[rVV10] Pb2Sb2O5 (P-3m1): formation energy = -1.05 eV/atom
[vdW-DF-cx] LiFeS2 (P-3m1): volume = 14.2 Å³/atom
[DFT (r2SCAN)] cubic BP (remark: without LO-TO splitting): highest zone-center phonon = 818 cm-1 [experimental value: highest zone-centre phonon = 794 cm⁻¹ (zinc blende, 300 K, Raman scattering)]
[DFT-PBEsol] TiVO4 (P-421m), +1.5% biaxial strain in the (001) plane, other dimensions held: theoretical band gap = 0.00 eV